{"formula": "W₃MoS₈", "sg": "No. 44", "xc": "rev-vdW-DF2", "calculated smallest valence-to-conduction band gap at the same k-point [eV]": 1.524, "measured": "Mo0.25W0.75S2 (alloy, P63/mmc): band gap = 2.27 eV (1 layer, 300 K, scanning tunnelling spectroscopy)"}
{"formula": "Zr₅SSe₉", "sg": "No. 156", "case": "under 3 GPa", "xc": "HISS", "calculated smallest valence-to-conduction band gap at the same k-point [eV]": 1.776}
{"formula": "SnPt₂Se₆", "sg": "No. 12", "xc": "HSEsol", "calculated smallest valence-to-conduction band gap at the same k-point [eV]": 1.491}
{"formula": "PtHgF₆", "sg": "No. 148", "case": "using the NiHgF₆ cell parameters", "xc": "PBE0", "calculated smallest valence-to-conduction band gap at the same k-point [eV]": 4.709}